DFT results

Task: estimate the DFT-PBEsol result for Ca₂LaSc in P4mm (with the lattice vectors of Ca₂LaY) (remark: doubtful).
Answer: ab-plane electron-phonon resistivity at 300 K 107.8 μΩ-cm, c-axis electron-phonon resistivity at 300 K 117.1 μΩ-cm, electron-phonon coupling parameter 0.258 and mean free path le of conduction electrons at 300 K 3.207 nm

Q: What does DFT-r2SCAN give for BaSrPtSi in R3m (with the lattice vectors of BaSrPtGe)?
A: The ab-plane electron-phonon resistivity at 300 K is 45.62 μΩ-cm, the c-axis electron-phonon resistivity at 300 K is 1258 μΩ-cm, the electron-phonon coupling parameter is 0.301 and the mean free path le of conduction electrons at 300 K is 7.244 nm.

Q: What does DFT-PBEsol give for Al4Si in I4/m?
A: The ab-plane electron-phonon resistivity at 300 K is 5.609 μΩ-cm, the c-axis electron-phonon resistivity at 300 K is 5.350 μΩ-cm, the electron-phonon coupling parameter is 0.726 and the mean free path le of conduction electrons at 300 K is 10.19 nm.

Task: estimate the DFT-r2SCAN result for Ti₂RhAl₈ in P4/mmm.
Answer: ab-plane electron-phonon resistivity at 300 K 17.15 μΩ-cm, c-axis electron-phonon resistivity at 300 K 34.03 μΩ-cm, electron-phonon coupling parameter 0.361 and mean free path le of conduction electrons at 300 K 9.107 nm

Task: estimate the DFT-PBEsol result for Mo3RhPt2 in P4/mmm (remark: doubtful).
Answer: ab-plane electron-phonon resistivity at 300 K 18.37 μΩ-cm, c-axis electron-phonon resistivity at 300 K 23.72 μΩ-cm, electron-phonon coupling parameter 0.697 and mean free path le of conduction electrons at 300 K 6.660 nm

Q: What does DFT-r2SCAN give for SrIrSi in P4/nmm?
A: The ab-plane electron-phonon resistivity at 300 K is 27.89 μΩ-cm, the c-axis electron-phonon resistivity at 300 K is 16.96 μΩ-cm, the electron-phonon coupling parameter is 0.247 and the mean free path le of conduction electrons at 300 K is 9.757 nm.

Q: What does DFT-r2SCAN give for ZrW₂Mo₂C₅ in P3m1 (with the lattice vectors of TaW₂Mo₂C₅)?
A: The ab-plane electron-phonon resistivity at 300 K is 20.06 μΩ-cm, the c-axis electron-phonon resistivity at 300 K is 75.66 μΩ-cm, the electron-phonon coupling parameter is 0.505 and the mean free path le of conduction electrons at 300 K is 8.705 nm.

Q: What does DFT-PBEsol give for Zr6CO2 in P-31m (remark: doubtful)?
A: The ab-plane electron-phonon resistivity at 300 K is 144.1 μΩ-cm, the c-axis electron-phonon resistivity at 300 K is 115.6 μΩ-cm, the electron-phonon coupling parameter is 1.080 and the mean free path le of conduction electrons at 300 K is 1.410 nm.

Q: What does DFT-PBEsol give for YPt₂Li in I4/mmm (with the lattice vectors of YPt₂Cu)?
A: The ab-plane electron-phonon resistivity at 300 K is 17.56 μΩ-cm, the c-axis electron-phonon resistivity at 300 K is 20.02 μΩ-cm, the electron-phonon coupling parameter is 0.407 and the mean free path le of conduction electrons at 300 K is 6.762 nm.

Task: estimate the DFT-r2SCAN result for PdPtNi2Ge2 in P4mm.
Answer: ab-plane electron-phonon resistivity at 300 K 12.93 μΩ-cm, c-axis electron-phonon resistivity at 300 K 17.95 μΩ-cm, electron-phonon coupling parameter 0.142 and mean free path le of conduction electrons at 300 K 19.64 nm

Task: estimate the DFT-r2SCAN result for BaCuSnGe₂ in I4mm.
Answer: ab-plane electron-phonon resistivity at 300 K 11.89 μΩ-cm, c-axis electron-phonon resistivity at 300 K 67.04 μΩ-cm, electron-phonon coupling parameter 0.367 and mean free path le of conduction electrons at 300 K 11.38 nm

Q: What does DFT-PBEsol give for Sc₂P in P4/nmm (with the lattice vectors of Sc₂As)?
A: The ab-plane electron-phonon resistivity at 300 K is 32.17 μΩ-cm, the c-axis electron-phonon resistivity at 300 K is 232.1 μΩ-cm, the electron-phonon coupling parameter is 0.331 and the mean free path le of conduction electrons at 300 K is 3.715 nm.

Q: What does DFT-r2SCAN give for Mg₂CuSn in P4/mmm (with the lattice vectors of Mg₂AuSn) (remark: doubtful)?
A: The ab-plane electron-phonon resistivity at 300 K is 10.20 μΩ-cm, the c-axis electron-phonon resistivity at 300 K is 11.65 μΩ-cm, the electron-phonon coupling parameter is 0.612 and the mean free path le of conduction electrons at 300 K is 9.009 nm.

Task: estimate the DFT-r2SCAN result for Ti6PdSb2 in P-62m.
Answer: ab-plane electron-phonon resistivity at 300 K 219.4 μΩ-cm, c-axis electron-phonon resistivity at 300 K 27.86 μΩ-cm, electron-phonon coupling parameter 0.430 and mean free path le of conduction electrons at 300 K 2.741 nm

Q: What does DFT-r2SCAN give for SrAuIn₂Ge in I4mm?
A: The ab-plane electron-phonon resistivity at 300 K is 13.52 μΩ-cm, the c-axis electron-phonon resistivity at 300 K is 45.27 μΩ-cm, the electron-phonon coupling parameter is 0.314 and the mean free path le of conduction electrons at 300 K is 14.54 nm.

Task: estimate the DFT-r2SCAN result for B1 hafnium nitride (uniaxially strained by +1.6% along [111]).
Answer: ab-plane electron-phonon resistivity at 300 K 16.47 μΩ-cm, c-axis electron-phonon resistivity at 300 K 16.02 μΩ-cm, electron-phonon coupling parameter 0.972 and mean free path le of conduction electrons at 300 K 4.229 nm
In experiments on unstrained HfN (Fm-3m), the resistivity is 33 μΩ cm (295 K, handbook value). In experiments on unstrained HfN (fcc, Fm-3m), the resistivity is 33 μΩ cm.

Q: What does DFT-r2SCAN give for Cd₂Zr₂Zn in I4/mmm?
A: The ab-plane electron-phonon resistivity at 300 K is 23.42 μΩ-cm, the c-axis electron-phonon resistivity at 300 K is 73.00 μΩ-cm, the electron-phonon coupling parameter is 0.470 and the mean free path le of conduction electrons at 300 K is 5.846 nm.

Task: estimate the DFT-PBEsol result for MoPd₂ in R3̄m.
Answer: ab-plane electron-phonon resistivity at 300 K 14.50 μΩ-cm, c-axis electron-phonon resistivity at 300 K 25.44 μΩ-cm, electron-phonon coupling parameter 0.703 and mean free path le of conduction electrons at 300 K 4.483 nm

Q: What does DFT-r2SCAN give for La₃P₂S in P3̄m1?
A: The ab-plane electron-phonon resistivity at 300 K is 20.64 μΩ-cm, the c-axis electron-phonon resistivity at 300 K is 25.92 μΩ-cm, the electron-phonon coupling parameter is 0.222 and the mean free path le of conduction electrons at 300 K is 11.86 nm.

Q: What does DFT-PBEsol give for Ti3C2Ge in P63/mmc (-1.6% biaxial strain in the (0001) plane)?
A: The ab-plane electron-phonon resistivity at 300 K is 13.68 μΩ-cm, the c-axis electron-phonon resistivity at 300 K is 19.28 μΩ-cm, the electron-phonon coupling parameter is 0.245 and the mean free path le of conduction electrons at 300 K is 11.36 nm.
Experiment gives unstrained Ti3C2Ge (MAX phase, P63/mmc) a resistivity of 28 μΩ cm (300 K, residual resistivity ratio 5.6). Experiment gives unstrained Ti3C2Ge (P63/mmc) a resistivity of 26 μΩ cm (295 K).

Q: What does DFT-r2SCAN give for Ag2Cu3 in R-3m?
A: The ab-plane electron-phonon resistivity at 300 K is 3.855 μΩ-cm, the c-axis electron-phonon resistivity at 300 K is 5.513 μΩ-cm, the electron-phonon coupling parameter is 0.181 and the mean free path le of conduction electrons at 300 K is 25.56 nm.

Q: What does DFT-r2SCAN give for MgHfZrAg in P4mm?
A: The ab-plane electron-phonon resistivity at 300 K is 16.58 μΩ-cm, the c-axis electron-phonon resistivity at 300 K is 17.93 μΩ-cm, the electron-phonon coupling parameter is 0.228 and the mean free path le of conduction electrons at 300 K is 12.73 nm.

Q: What does DFT-r2SCAN give for Ti₃Mo₃PdAl in R3 (remark: doubtful)?
A: The ab-plane electron-phonon resistivity at 300 K is 215.2 μΩ-cm, the c-axis electron-phonon resistivity at 300 K is 179.1 μΩ-cm, the electron-phonon coupling parameter is 0.800 and the mean free path le of conduction electrons at 300 K is 1.177 nm.

Task: estimate the DFT-r2SCAN result for TiTaC₂ in P3̄m1.
Answer: ab-plane electron-phonon resistivity at 300 K 28.55 μΩ-cm, c-axis electron-phonon resistivity at 300 K 25.71 μΩ-cm, electron-phonon coupling parameter 0.659 and mean free path le of conduction electrons at 300 K 5.306 nm

Q: What does DFT-r2SCAN give for Nb₃MoAl₂C₂ in P3m1?
A: The ab-plane electron-phonon resistivity at 300 K is 13.89 μΩ-cm, the electron-phonon coupling parameter is 0.319 and the mean free path le of conduction electrons at 300 K is 8.046 nm.

Task: estimate the DFT-PBEsol result for LaSiAl in P6₃/mmc (with the lattice vectors of LaGaAl).
Answer: ab-plane electron-phonon resistivity at 300 K 31.24 μΩ-cm, c-axis electron-phonon resistivity at 300 K 54.62 μΩ-cm, electron-phonon coupling parameter 0.189 and mean free path le of conduction electrons at 300 K 11.60 nm

Q: What does DFT-PBEsol give for PtAu2 in P-3m1?
A: The ab-plane electron-phonon resistivity at 300 K is 3.633 μΩ-cm, the c-axis electron-phonon resistivity at 300 K is 3.020 μΩ-cm, the electron-phonon coupling parameter is 0.176 and the mean free path le of conduction electrons at 300 K is 31.47 nm.

Q: What does DFT-r2SCAN give for SrCoSi in P4/nmm?
A: The ab-plane electron-phonon resistivity at 300 K is 19.61 μΩ-cm, the c-axis electron-phonon resistivity at 300 K is 14.88 μΩ-cm, the electron-phonon coupling parameter is 0.173 and the mean free path le of conduction electrons at 300 K is 13.03 nm.

Q: What does DFT-PBEsol give for Ti₃In in P4/mmm?
A: The ab-plane electron-phonon resistivity at 300 K is 32.22 μΩ-cm, the c-axis electron-phonon resistivity at 300 K is 47.90 μΩ-cm, the electron-phonon coupling parameter is 0.450 and the mean free path le of conduction electrons at 300 K is 3.746 nm.

Task: estimate the DFT-r2SCAN result for Nb₄GePN₂ in P6̄m2.
Answer: ab-plane electron-phonon resistivity at 300 K 48.55 μΩ-cm, c-axis electron-phonon resistivity at 300 K 50.29 μΩ-cm, electron-phonon coupling parameter 1.113 and mean free path le of conduction electrons at 300 K 2.542 nm

Task: estimate the DFT-PBEsol result for SrPt2SiAl in I-4m2 (on the lattice of SrPt2GaAl).
Answer: ab-plane electron-phonon resistivity at 300 K 14.25 μΩ-cm, c-axis electron-phonon resistivity at 300 K 54.92 μΩ-cm, electron-phonon coupling parameter 0.517 and mean free path le of conduction electrons at 300 K 6.447 nm

Task: estimate the DFT-r2SCAN result for SrMgAg₂Zn₂ in P3̄m1.
Answer: ab-plane electron-phonon resistivity at 300 K 7.851 μΩ-cm, c-axis electron-phonon resistivity at 300 K 29.78 μΩ-cm, electron-phonon coupling parameter 0.380 and mean free path le of conduction electrons at 300 K 12.41 nm